1. CrNb2B2 [P4/mbm]: GGA-PBE atomic volume 11.5 Å³ per atom
2. Ni2TbB2C [I4/mmm]: GGA-PBEsol density 8.164 g/cm3, mean distance to the closest neighbouring atom 1.845 Å, a-axis length 3.497 Å, c-axis length 10.31 Å, mean distance d_avg of the 4 nearest atoms from the Tb site 2.473 Å [expt.: a = 3.56 Å (298 K)]
3. ordered Zr0.5Ti0.5Te2, two-dimensional structure, biaxially strained in plane by +2.4%: GGA-PBE E(ε) − E(0) 8.086 meV/atom, average in-plane stress (tensile positive) 1.338 N/m
4. Ga8Cu4Eu [Fmmm]: PBE+U total magnetic moment per atom 0.00 μ_B/atom
5. Al2NP [P-4m2]: DFT-LDA Debye temperature from elastic wave velocities 632.3 K
6. Bi2Mg2Ca [P-3m1]: GGA-PBE elastic stiffness constant C33 59.62 GPa, elastic stiffness constant C44 23.24 GPa, Poisson's ratio (Hill) 0.238, isotropic aggregate VP 3.447 km/s, transverse wave speed cT in a polycrystalline solid 2.020 km/s, Debye temperature from elastic wave velocities 213.1 K
7. ordered Zn3P1.5As0.5 [R-3m]: PET-OMat-S (machine-learned potential) polycrystalline shear modulus in the Voigt-Reuss-Hill approximation 23.95 GPa, aggregate Young's modulus Y (VRH) 64.21 GPa, elastic stiffness constant C11 103.4 GPa, elastic stiffness constant C12 50.68 GPa, elastic stiffness constant C13 48.76 GPa, elastic stiffness constant C33 101.3 GPa
8. MoCrCaO6 [P312], with the lattice vectors of CaTiMoO6: DFT-LDA total magnetic moment per atom 0.22 μ_B/atom
9. GaIn2P3 [Cm], under biaxial strain of -0.5% in the (001) plane: DFT-LDA a-axis length 6.925 Å, cell parameter along the b axis 12.00 Å, c-axis length 6.985 Å, density 4.755 g/cm3, mean distance to the closest neighbouring atom 2.407 Å, shortest Ga–X distance (X in the first shell) 2.345 Å
10. NbCrSe2 [P-6m2], +1% biaxial strain in the (10-10) plane: GGA-PBEsol (remark: not the ground state) theoretical energy band gap 0.00 eV
11. MoNbS4 [P-6m2]: rVV10 electronic density of states near the Fermi level (within about 0.2 eV) 0.462 states/eV per atom
12. TaVGe4 [Pmc21], -1% strain applied along the [001] axis: rSCAN electronic density of states near the Fermi level (within about 0.4 eV) 0.542 states/eV per atom
13. PbGe [P63/mmc], at 4.5 GPa: r²SCAN (remark: doubtful) mean Fermi velocity ⟨vF⟩ 9.923 10⁵ m/s
14. wurtzite indium(III) antimonide: GGA-PBEsol density 5.737 g/cm3, mean distance to the closest neighbouring atom 2.810 Å, a-axis length 4.580 Å, c-axis length 7.538 Å, mean distance d_avg of the 4 nearest atoms from the Sb site 2.812 Å [expt.: InSb (P63mc): a = 4.571, c = 7.522 Å (nanostructure, X-ray diffraction); InSb (cubic, F-43m): density 5.74 g/cm³ (at the melting point)]
15. ZrWSiN [R3m], at 5 GPa: revPBE theoretical energy band gap 0.00 eV
16. Ti2Mg3O7 [Cmc21], under biaxial strain of +1.2% in the (001) plane: GGA-PBEsol maximum distance from Ti to its first-shell neighbors 2.043 Å, strain component in the direction normal to (001) -0.850 %
17. Mo3ReS8 [Imm2], -0.75% uniaxial strain along [100]: PBE+D3(BJ) atomic volume 17.1 Å³ per atom
18. zincblende beryllium sulphide [F-43m]: GW (G₀W₀@PBE) theoretical energy band gap 4.58 eV [expt.: band gap 5.5 eV]
19. ZnCuPCl, two-dimensional structure: GGA-PBE electronic density of states near the Fermi level (within about 0.2 eV) 0.950 states/eV per atom, spin polarization P close to the Fermi level -57.97 %, mean 2D Young's modulus 26.48 N/m, maximum site-projected spin moment 0.191 μB
20. ordered Hg0.5Zn0.5S [P3m1], +1.5% strain applied along the [11-20] axis: HSE06@PBE theoretical energy band gap 1.43 eV
21. Sc3Co2Ge3 [Cmcm], -2% biaxial strain in the (001) plane: r²SCAN a-axis length 3.929 Å, cell parameter along the b axis 9.653 Å, c-axis length 13.45 Å, density 6.125 g/cm3, mean distance to the closest neighbouring atom 2.490 Å, shortest Ge–X distance (X in the first shell) 2.286 Å [expt.: Sc3Co2Ge3 (Cmcm): a = 4.078, b = 9.93, c = 13.243 Å (diffraction, on the paper's own axes)]
22. SiNb2N3 [P-3m1]: SCAN electronic density of states near the Fermi level (within about 0.4 eV) 0.311 states/eV per atom
23. NiClI [R3m]: PBE+D3(BJ) a-axis length 3.706 Å, c-axis length 18.02 Å, density 5.138 g/cm3, mean distance to the closest neighbouring atom 2.535 Å, shortest I–X distance (X in the first shell) 2.654 Å, maximum distance from I to its first-shell neighbors 2.654 Å
24. CaCN2 [R-3m], -1% biaxial strain in the (0001) plane: GGA-PBEsol (remark: without LO-TO splitting) highest optical phonon frequency at Γ 2081 1/cm [expt.: unstrained CaCN2 (R-3m): highest zone-centre phonon 2031 cm⁻¹ (powder, IR absorption)]
25. Bi2Te3 [R-3m], -1.5% biaxial strain in the (0001) plane: WC (remark: doubtful: the gap is so narrow that the bands may be inverted) electron band mass 0.08 m_0 [expt.: unstrained Bi2Te3 (tetradymite, R-3m): electron mass 0.58 m_e (density-of-states)]
26. ordered Ta0.5Nb0.5C [P4/mmm], under biaxial strain of -1% in the (110) plane: r²SCAN theoretical energy band gap 0.00 eV
27. SnSb2Se2Te2, sheet, +3.2% uniaxial strain along a shortest lattice vector, other dimensions held: r²SCAN theoretical minimum vertical band gap 0.445 eV
28. NbTaZr2Si4 [P2/m], under biaxial strain of +2% in the (100) plane: rSCAN electronic density of states near the Fermi level (within about 0.2 eV) 0.549 states/eV per atom
29. cubic ZrO2 [Fm-3m], at 4 GPa: rigid-ion Morse (force field) lowest q = 0 optical phonon frequency ν_opt (minus sign if imaginary) 452.9 1/cm
30. ZrWC2 [P-6m2], -2% biaxial strain in the (0001) plane: GGA-PBE atomic volume 11.4 Å³ per atom
31. AlGaO3 [Cm]: GGA-PBE theoretical energy band gap 2.92 eV [expt.: AlGaO3 (alloy, R-3c): band gap 6.45 eV (film, XPS energy-loss onset)]
32. tungsten disulphide (WS2), two-dimensional structure: rSCAN EA 4.08 eV